{"compound": "SrAu3", "space_group": "R-3m", "method": "PET-OMAD-S (machine-learned potential)", "mean atomic volume [Å3/atom]": 23}
{"compound": "Ti6PdIn", "space_group": "Pm-3, cubic", "system": "platinum-on-palladium substitution (Pt_Pd), substituted fraction x = 1/4", "method": "PBEsol+DMFT", "largest persistent d-electron local moment in the paramagnet [Bohr magnetons]": 0.238, "largest unscreened (instantaneous) d-shell local moment [Bohr magnetons]": 1.675}
{"compound": "HfNbWC3", "space_group": "P3m1, trigonal", "method": "SG4", "DOS within ~0.4 eV of E_F [states/eV per atom]": 0.340}
{"compound": "Ti4AlN3", "space_group": "P63/mmc, hexagonal", "method": "SCAN+rVV10", "E_form [eV/atom]": -1.7}
{"compound": "PdGeS2Se", "space_group": "C2/m, monoclinic", "system": "phosphorus-on-sulfur substitution (P_S) (2-fold site), substituted fraction x = 1/12", "method": "DFT-r2SCAN", "remark": "doubtful: it includes the strain energy of another functional's geometry", "energy of substitution [eV]": 1.6}
{"compound": "(100)-oriented Ge2Si2C surface", "space_group": "Imm2, orthorhombic", "system": "thickness t = 5.4 Å", "method": "AM05", "remark": "doubtful: it includes the strain energy of another functional's geometry", "surface energy σ [J m-2]": 1.1}
{"compound": "Hf4S3Se5", "space_group": "P3m1", "system": "P substituting for Se (site 4 of 5), 1 in 20", "method": "PET-OMat-S+D3(BJ) (machine-learned potential)", "energy of substitution [eV]": 1.9}
{"compound": "Ti6ZnTe2", "space_group": "P-62m, hexagonal", "system": "neutral titanium vacancy defect (Vac_Ti) (11-fold site), pure-element reservoirs, 27-atom supercell", "method": "DFT-PBEsol", "defect formation energy [eV]": 1.5}
{"compound": "(010)-oriented Pd5Au4Ag2 surface", "space_group": "P-1, triclinic", "system": "thickness t = 14.5 Å", "method": "r²SCAN+SOC", "DOS within ~0.2 eV of E_F [states/eV per atom]": 0.529}
{"compound": "Sn", "space_group": "Pa-3", "method": "PET-OMat-S (machine-learned potential)", "mean atomic volume [Å3/atom]": 28, "measured": "Sn (I41/amd): volume 27.06 Å³/atom (298 K, diffraction)"}
{"compound": "(110)-oriented Ni5Cu surface", "space_group": "P4/mmm, tetragonal", "system": "thickness t = 6.9 Å", "method": "DFT-PBEsol", "DOS within ~0.2 eV of E_F [states/eV per atom]": 1.623, "spin polarisation near the Fermi level [%]": -77.63, "maximum site-projected spin moment [Bohr magnetons]": 0.725}
{"compound": "ordered In1.5Al0.5O3", "space_group": "P-6m2, hexagonal", "system": "selenium-on-oxygen substitution (Se_O) (next to 4 In), substituted fraction x = 1/18", "method": "PBEsol+D3", "remark": "doubtful: it includes the strain energy of another functional's geometry", "energy of substitution [eV]": 2.7}
{"compound": "Zr2TaSe6", "system": "two-dimensional (2D) nanosheet", "method": "DFT-r2SCAN", "WF [eV]": 5.1}
{"compound": "ordered W0.75Mo0.25SeTe", "space_group": "P-6m2, hexagonal", "system": "neutral selenium vacancy defect (Vac_Se) (next to 3 Mo), supercell of 48 atoms", "method": "mBEEF", "remark": "doubtful", "net μ_spin per cell [Bohr magnetons]": 0.125, "maximum site-projected spin moment [Bohr magnetons]": 0.052}
{"compound": "(100)-oriented CaPb4S5 surface", "space_group": "Immm, orthorhombic", "system": "thickness t = 8.3 Å", "method": "DFT-r2SCAN", "average nearest-neighbor distance ⟨d_NN⟩ [Å]": 2.710, "z_max − z_min of the slab's atomic positions [Å]": 6.285, "min. internuclear distance [Å]": 2.673}
{"compound": "Sc6Sb2As3Te", "space_group": "C2/m", "system": "neutral Sc interstitial, 36-atom cell, from the pure elements", "method": "optB88-vdW", "remark": "doubtful: it includes the strain energy of another functional's geometry", "defect formation energy [eV]": 3.0}
{"compound": "TiV3C2P2", "space_group": "P3m1, trigonal", "method": "DFT (LDA)", "calculated band gap [eV]": 0.0}
{"compound": "MnCo2", "space_group": "Cmcm, orthorhombic", "method": "MEAM (force field)", "remark": "without LO-TO splitting", "highest Γ-point phonon frequency [cm⁻¹]": 262}
{"compound": "Pb2CdSeTe2", "space_group": "P3m1, trigonal", "system": "neutral oxygen at an interstitial site (O_i), pure-element reservoirs, 24-atom supercell", "method": "DFT (LDA)", "remark": "doubtful: it includes the strain energy of another functional's geometry", "defect formation energy [eV]": -1.5}
{"compound": "(10-10)-oriented Zn3Se2Te surface", "space_group": "P63mc, hexagonal", "system": "thickness t = 7.1 Å", "method": "DFT-PBEsol", "surface energy σ [J m-2]": 0.3}
{"compound": "Ta4NbW11", "space_group": "P-4m2, tetragonal", "system": "neutral tungsten vacancy defect (Vac_W) (site 1 of 7), pure-element reservoirs, 32-atom supercell", "method": "DFT-PBEsol", "defect formation energy [eV]": 4.4}
{"compound": "CaAs", "space_group": "P-62m, hexagonal", "method": "SCAN", "remark": "doubtful: it includes the strain energy of another functional's geometry", "E_form [eV/atom]": -1.2}
{"compound": "LiScTi2O6", "space_group": "Pmc21, orthorhombic", "method": "N12", "remark": "doubtful", "conduction-band effective mass [m0]": 2.58}
{"compound": "B2 YbZn", "space_group": "Pm-3m, cubic", "system": "gold-on-zinc substitution (Au_Zn), substituted fraction x = 1/16", "method": "OFR2", "remark": "doubtful", "DOS within ~0.4 eV of E_F [states/eV per atom]": 0.547}